triclinic SnCu23O24 [P-1]; r2SCAN+U; highest magnetic moment on any atom: 0.64 μ_B; magnetization: 0.00 T; energy by which FM order is favored over the best competing order: -41 meV per magnetic atom
orthorhombic Cu2MgSr2 [Immm]; r2SCAN+rVV10 (remark: the magnetic order is undecided); highest magnetic moment on any atom: 0.03 μ_B; magnetization: 0.03 T; magnitude of the spin polarization at the Fermi level: 9 %
triclinic Fe2(C2O4)(HPO4)2·2H2O [P-1]; r2SCAN+U+rVV10; highest magnetic moment on any atom: 3.98 μ_B; magnetization: 0.00 T; energy by which FM order is favored over the best competing order: -14 meV per magnetic atom
AlCr2C MAX phase [P6_3/mmc]; r²SCAN; highest magnetic moment on any atom: 1.32 μ_B; magnetization: 0.00 T; magnitude of the spin polarization at the Fermi level: 0.00 %; energy by which FM order is favored over the best competing order: -75 meV per magnetic atom
rhombohedral ordered Ba1.75Ca0.25MnFeO6 [R3m]; r²SCAN; highest magnetic moment on any atom: 3.28 μ_B; magnetization: 0.54 T; magnitude of the spin polarization at the Fermi level: 98 %; energy by which FM order is favored over the best competing order: -15 meV per magnetic atom
MgMnO3 [R-3]; r2SCAN+U; highest magnetic moment on any atom: 2.64 μ_B; magnetization: 0.72 T; energy by which FM order is favored over the best competing order: 2 meV per magnetic atom; vs experimental value: ordered moment 2.527 μB (for Mn, 3 K, powder neutron diffraction)
YNi6Ge4 [R-3m]; r²SCAN (remark: the magnetic order is undecided); highest magnetic moment on any atom: 0.20 μ_B; magnetization: 0.10 T; magnitude of the spin polarization at the Fermi level: 8 %; energy by which FM order is favored over the best competing order: 2 meV per magnetic atom
Ni2RhB [Pnma]; r²SCAN; highest magnetic moment on any atom: 0.34 μ_B; magnetization: 0.27 T; magnitude of the spin polarization at the Fermi level: 51 %; energy by which FM order is favored over the best competing order: 10 meV per magnetic atom